First-principles data

When MgPb [Pmma, orthorhombic] (+3% (001) biaxial strain) is calculated with DFT (PBEsol), the mean atomic volume is 25.8 Å3/atom. When Ni5AgSn2 [Amm2, orthorhombic] (pressure: 5 GPa) is calculated with SevenNet-0 (machine-learned potential), the mean atomic volume is 13.5 Å3/atom. When Hf2TiSiO8 [I-4m2] is calculated with DFT (PBEsol), the mean atomic volume is 11.5 Å3/atom. We ran rev-vdW-DF2 on Ta3Nb3Br16 [Cm, monoclinic] (-0.5% (001) biaxial strain) and found that its mean atomic volume is 25.5 Å3/atom. When bcc wolfram is calculated with DFT (PBEsol), the mean atomic volume is 15.7 Å3/atom. As measured, W (Im-3m) has a volume of 15.85 Å³/atom (298 K, diffraction). When Pb4C3Ge [Amm2, orthorhombic] (-2% (010) biaxial strain) is calculated with BLYP, the mean atomic volume is 24.1 Å3/atom. When Rb2AgMnF6 [Fm-3m, cubic] (+1.6% [111] uniaxial strain) is calculated with PET-OMat-S (machine-learned potential), the mean atomic volume is 16.9 Å3/atom. When Hf2WMo3N6 [P3m1, trigonal] (-2.25% (0001) biaxial strain) is calculated with r2SCAN meta-GGA, the mean atomic volume is 10.2 Å3/atom. We ran LAK on Ta2Nb2CN3 [P4/mmm, tetragonal] (pressure: 8 GPa) and found that its mean atomic volume is 11.0 Å3/atom. When Na2PtH4 [I4/mmm, tetragonal] is calculated with DFT (PBE), the mean atomic volume is 13.5 Å3/atom. As measured, it has a volume of 13.49 Å³/atom (diffraction). We ran DFT (PBEsol) on CsRb5Au2Ge8 [Pmm2, orthorhombic] (-0.8% (001) biaxial strain) and found that its mean atomic volume is 32.2 Å3/atom. When cubic caesium lead bromide [Pm-3m, cubic] (+2% (111) biaxial strain) is calculated with DFT (PBE), the mean atomic volume is 43.9 Å3/atom. In the lab, unstrained CsPbBr3 (Pm-3m) shows a volume of 40.45 Å³/atom (diffraction). We ran PBE+D3 on B1 magnesium monoxide and found that its mean atomic volume is 9.4 Å3/atom. Experimentally, MgO (Fm-3m) has a volume of 9.34 Å³/atom (diffraction). We ran PET-MAD-S 1.6 (machine-learned potential) on CuAl5 [Pmmn, orthorhombic] (pressure: 1.5 GPa) and found that its mean atomic volume is 14.9 Å3/atom. We ran PET-OMat-S (machine-learned potential) on hcp Ag [P63/mmc] and found that its mean atomic volume is 17.9 Å3/atom. Experimentally, it has a volume of 17.81 Å³/atom (diffraction). When NaInS2 [R-3m, rhombohedral] (+2.4% (0001) biaxial strain) is calculated with DFT (PBE), the mean atomic volume is 22.2 Å3/atom. As measured, unstrained NaInS2 (R-3m) has a volume of 20.76 Å³/atom (diffraction). When CdZn4Se5 [I-4m2] is calculated with Stillinger-Weber (force field), the mean atomic volume is 23.7 Å3/atom. We ran SevenNet-0+D3(BJ) (machine-learned potential) on yttrium monoaluminate [I4/mcm, tetragonal] and found that its mean atomic volume is 10.1 Å3/atom. Experimentally, YAlO3 (P63/mmc) has a volume of 12.34 Å³/atom (diffraction). We ran PET-OMAD-S (machine-learned potential) on Rb2SeCl3I3 [R3m] (at 2 GPa) and found that its mean atomic volume is 30.6 Å3/atom. When GeSb2S4 [R3m] (-0.75% biaxial strain in the (0001) plane) is calculated with DFT-LDA, the mean atomic volume is 21.5 Å3/atom. When TiNiSi4 [F222, orthorhombic] (pressure: 20 GPa) is calculated with DFT (PBEsol), the mean atomic volume is 11.7 Å3/atom. When NbTi3O8 [C2/m, monoclinic] (-1.2% [100] uniaxial strain) is calculated with DFT (PBE), the mean atomic volume is 11.0 Å3/atom. We ran MACE-MPA-0 (machine-learned potential) on Nb5Co11 [P4mm, tetragonal] and found that its mean atomic volume is 12.8 Å3/atom. We ran DFT (PBE) on W3Ni [Pm-3m, cubic] and found that its mean atomic volume is 14.9 Å3/atom.